[TPSS] tetragonal W2B in I4/mcm: density of states within about 0.2 eV of the Fermi level = 0.580 states/eV per atom
[PET-OMat-S (machine-learned potential)] TaCu4Al3 in P4/mmm: bulk modulus = 137 GPa
[PBEsol] rhombohedral SnMnAgTlBr6 in R3: net magnetic moment = 0.5 μB/atom
[PET-OMAD-S (machine-learned potential)] tetragonal Ag4SO5 in I4/m: bulk modulus = 128 GPa
[optB88-vdW] hexagonal Cu3GeTe2 in P6_3/mmc: density of states within about 0.4 eV of the Fermi level = 0.327 states/eV per atom
[MS-PBEl] TaRuCu3Pt in Cm, Cm order with 42% unlike pairs (remark: doubtful: it includes the strain energy of another functional's geometry): energy relative to the R3m order = 3.429 meV/atom
[PBEsol] orthorhombic Ag2AsOF5 in Imm2, +1% (001) biaxial strain: onset of strong absorption (10 per μm) = 4.986 eV, reflectance at 589 nm = 6.913 %, refractive index at 589 nm = 1.709, extinction coefficient at 589 nm = 0.068, refractive index at 193 nm = 1.816, extinction coefficient at 193 nm = 0.475
[LDA] Ca3TiN3 in Cmcm: density of states within about 0.4 eV of the Fermi level = 0.224 states/eV per atom
[PBEsol] ScBiO4 in Cmmm: mean electron effective mass = 0.22 m_e
[vdW-DF2] monoclinic Pb8AgCuAu2Ni4 in C2/m, 3 GPa: density of states within about 0.4 eV of the Fermi level = 0.545 states/eV per atom
[PBEsol] monoclinic TaBiBa2O6 in C2/m: theoretical smallest direct gap = 2.420 eV; vs expt.: TaBiBa2O6 (R-3): band gap = 3.2 eV (film, 40 nm, optical absorption)
[LDA] rhombohedral CdGeO3 in R-3c: volume = 10 Å³/atom; vs expt.: CdGeO3 (C2/c): volume = 13.41 Å³/atom (diffraction)
[SCAN0] monoclinic C4H10F4SnS2 in P2_1/c: theoretical band gap = 6.6 eV
[HSE06] rhombohedral BiBa2Cl in R-3m: volume = 41 Å³/atom
[PBEsol] BeMg3S4 in I-42m: volume = 20 Å³/atom
[BLYP] TaCo2Al in Fm-3m, +1% biaxial strain in the (001) plane (remark: doubtful: the smearing may have much effect on the result): net magnetic moment = 0.5 μB/atom; vs expt.: unstrained TaCo2Al (Fm-3m): saturation moment per atom = 0.375 μB
[PBEsol] hexagonal Ta2SC in P6_3/mmc: formation energy = -0.8 eV/atom
[r2SCAN] monoclinic Sn2PbRb2Se4 in C2/m: volume = 33 Å³/atom
[HSE06+BSE] cubic BaCsP in F-43m: median energy of the optical transitions = 3.538 eV
[HSE06] orthorhombic Pd2Nb in Immm, biaxially strained by +2.4% in the (001) plane, cell otherwise fixed: theoretical band gap = 0.0 eV
[PBEsol] ZrRh4Au4 in I4/mmm: formation energy = -0.2 eV/atom
[HSE03] trigonal Hg5Se4Te in P3m1, -0.5% [0001] uniaxial strain: theoretical band gap = 0.0 eV
[PBEsol] trigonal Bi2CaO6 in P-31m, +1% (10-10) biaxial strain: energy relative to the unstrained cell = 0.913 meV/atom, mean in-plane stress, positive in tension = 1.253 GPa
[SCAN+rVV10] hexagonal CrNa6S4 in P6_3mc, antiferromagnetic order between adjacent (0001) planes: net magnetic moment = 0.0 μB/atom
[PBE0] trigonal MgCd5SSe5 in P3m1: onset of strong absorption (10 per μm) = 3.509 eV, reflectance at 589 nm = 16.99 %, refractive index at 589 nm = 2.402, extinction coefficient at 589 nm = 0.000, refractive index at 193 nm = 2.394, extinction coefficient at 193 nm = 1.511
[BEEF-vdW] tetragonal Ni2Co2Fe3Mn3 in P4mm (remark: doubtful): volume = 11 Å³/atom
[PBEsol] MgHg3TeSe3 in Cm: mean distance from the Hg site to its 4 nearest neighbours = 2.701 Å
[r2SCAN] orthorhombic Cu4CaSbAs in Cmmm, 3 GPa: volume = 16 Å³/atom
[rev-vdW-DF2] NbSn3S2Se6 in P3m1: theoretical band gap = 0.0 eV
[PBEsol] Sc2InAl2N5 in P-1: mean electron effective mass = 0.64 m_e
[HSE06] tetragonal Sn2NbTiAs2 in P4mm, +3% (001) biaxial strain: volume = 21 Å³/atom
[MS-B86bl] hexagonal CoTiSi in P-62m: density of states within about 0.2 eV of the Fermi level = 0.650 states/eV per atom